## LiLaAg2 (P4/mmm, no. 123)
revPBE results
calculated energy gap: 0.00 eV

## Al2Cd (I4/mmm, no. 139)
PBE+D4 results
electronic DOS in a window of about ±0.4 eV centered on the Fermi energy: 0.413 states/eV per atom

## In2GaPAs2 (Imm2, no. 44)
MACE-MPA-0 (machine-learned potential) results
cell volume per atom: 26.5 Å³ per atom

## HfPdAl (F-43m, no. 216), (110) facet, film 6.5 angstroms in thickness
DFT (PBEsol) results
vacuum work function: 4.00 eV

## BaSr3H6N2Se12 (P-6)
r2SCAN meta-GGA results
calculated energy gap: 0.19 eV

## LiMoC2 (R-3m, no. 166), W substituting for Mo, site fraction 1/7
DFT (PBEsol) results
ΔE_sub: -0.15 eV

## Zn4SSeTe2 (P3m1, no. 156)
DFT (PBE) results
lattice parameter a: 4.167 Å
lattice parameter c: 13.63 Å

## NaCl-type RbBr, neutral H in an interstitial position, bromine-rich, 32 atoms/cell
DFT (PBEsol) results
energy of formation: 2.16 eV

## In4Te2SeS (P3m1, no. 156), Bi substituting for Te (site 2 of 2), doped with 12.5% bismuth and biaxially strained by -3% in the (0001) plane
PBE+D3(BJ) results
remark: doubtful: the moment doesn't fit the electron count, so bands are partly filled on this k-mesh
M_tot per cell: 0.662 μ_B
maximum local spin moment: 0.150 μ_B

## Hf2TiC3 (I4/mmm), (110) surface, 9.1 Å film
r2SCAN meta-GGA results
mean nearest-neighbor separation: 2.199 Å
slab thickness d between the centres of the outermost atoms: 6.879 Å
minimum distance between any two atoms: 2.092 Å

## Sc2AlN3 (C2/m, no. 12), neutral antisite Al on the Sc sublattice (site 1 of 2), simulation box of 24 atoms
DFT (PBEsol) results
avg. 1NN radial relaxation around the defect (+ outward, − inward): -0.064 Å
maximum displacement of a host atom from its unrelaxed position: 0.091 Å

## Ag2Au3Bi (R32, no. 155)
DFT (PBE) results
calculated energy gap: 0.00 eV

## TiTaAl6 (Cmmm, no. 65), neutral vacancy on the Ta sublattice, 32-atom cell, chemical potentials of the pure elements
DFT (PBE) results
remark: doubtful: it includes the strain energy of another functional's geometry
energy of formation: 2.00 eV

## zinc-blende TaC
DFT (PBE) results
electronic DOS in a window of about ±0.4 eV centered on the Fermi energy: 0.373 states/eV per atom

## ordered Sc0.5In0.5N (R-3m, no. 166)
r2SCAN meta-GGA results
calculated energy gap: 2.30 eV

## Zr2Pt2SiGe3 (Pmm2, no. 25)
MACE-MPA-0 (machine-learned potential) results
elastic Debye temperature θD: 301.1 K

## epsilon-InSe (P-6m2), neutral Se vacancy (site 1 of 2), 32-atom cell, Se-rich
PBE+D3(BJ) results
energy of formation: 2.39 eV

## ZnSnO3 (C2/m, no. 12)
DFT (PBE) results
lattice parameter a: 12.43 Å
cell length b: 3.259 Å
lattice parameter c: 6.886 Å
ρ: 5.803 g/cm3
mean nearest-neighbor separation: 1.999 Å
β angle of the conventional unit cell: 107.7 deg

## Hf2TiS6 (P-3m1, no. 164), neutral antisite Ti on the Hf sublattice, simulation box of 36 atoms
PBE+D3(BJ) results
avg. 1NN radial relaxation around the defect (+ outward, − inward): -0.075 Å
maximum displacement of a host atom from its unrelaxed position: 0.077 Å

## ZrBr4 (P2/c)
PBE+D3(BJ) results
ΔEf: -1.65 eV/atom
experiment: ZrBr4 (Pa-3): formation enthalpy = -760.7 kJ/mol (single crystal, 298.15 K, solution calorimetry)

## SiO2 (I-4), (110) surface, 18.8 Å film
PBE0@PBE results
calculated Eg (direct): 6.454 eV
experiment: bulk SiO2 (P42/mnm): optical gap = 8.75 eV (single crystal, 290 K, optical absorption threshold)

## Mg4ZnO5 (C2/m), (100) surface, 8.6 Å film
DFT (PBEsol) results
electron affinity χ: 4.23 eV

## corundum-type In2O3 (R-3c, no. 167), (0001) facet, film 4.9 angstroms in thickness
LAK results
electron affinity χ: 4.06 eV
experiment: In2O3 (Ia-3): electron affinity = 4.5 eV

## TlBiCl4 (Cmmm, no. 65), (010) facet, film 20.2 angstroms in thickness
DFT (PBEsol) results
surface formation energy: 0.03 J m⁻²

## ordered PbTe0.5Se0.5 (P4/mmm, no. 123)
rev-vdW-DF2 results
cell volume per atom: 32.1 Å³ per atom

## TaSi3C4 (P3m1), In substituting for Si (site 2 of 3), 1 in 12
DFT (PBE) results
lattice parameter a: 3.205 Å
lattice parameter c: 10.66 Å
mean distance between the dopant and its 4 nearest neighbours: 2.161 Å
ΔV/V (per-atom volumes): 3.017 %

## ordered W0.5Mo0.5O2 (Cm, no. 8), 2D sheet, layer count 1
PBEsol+U results
calculated energy gap: 1.08 eV

## ordered W0.5Mo0.5Te2 (P-6m2, no. 187), Ta substituting for W, site fraction 1/4
DFT-LDA results
calculated width of the largest electronic gap close to EF: 0.552 eV
calculated E_gap (HOMO-LUMO): 0.000 eV

## YScAlN3 (C2/c, no. 15)
revPBE results
direction-averaged hole mass mh (harmonic mean): 0.402 m₀

## LiPt2Sn (P6_3/mmc, no. 194), Zn substituting for Li, site fraction 1/8
PET-OMat-S (machine-learned potential) results
ΔE_sub: 0.52 eV

## SnSi2Ge3 (Imm2, no. 44), (010) facet, H-terminated 12.1 Å slab
HSEsol results
ionization potential: 4.59 eV

## rock-salt CsF (Fm-3m, no. 225), (110) facet, film 8.5 angstroms in thickness
DFT (PBEsol) results
calculated energy gap: 4.43 eV
experiment: bulk CsF (Fm-3m): band gap = 9.9 eV